rhombohedral SnB₂ZrO₆ [R-3, no. 148] was studied in PBEsol, where its computed E_g equals 3.3 eV. When unstrained Sn4SSe3 (alloy, Pnma) is measured, the band gap is 0.99 eV (77 K). Within PBEsol, Sn4SSe3 [C2/m] (-1.6% uniaxial strain along [001]) is found to have a computed E_g of 0.0 eV. C40 Al₂W (at 6 GPa) was studied in HSE06, where its computed E_g equals 0.0 eV. monoclinic C₈H₄As₂ [P2₁/c, no. 14] was studied in rVV10, where its computed E_g equals 1.2 eV.